Crystal  Space group  System  Theory  Remark  Highest-frequency Γ mode without LO–TO splitting [cm-1]  experimental value
cubic Ba₂AuP  Fm3̄m  -  vdW-DF2  without LO-TO splitting  125  -
spinel ZnGa2O4  Fd-3m  +1.5% uniaxial strain along [110]  SevenNet-0+D3(BJ) (machine-learned potential)  without LO-TO splitting  668  unstrained ZnGa2O4 (Fd-3m): highest zone-centre phonon = 706 cm⁻¹ (powder, Raman)
2H delafossite AuAlO₂  -  -  HISS  without LO-TO splitting  847  -
Ni6AgSb  P-6m2  on the lattice of Ni6InSb  PBEsol  without LO-TO splitting  262  -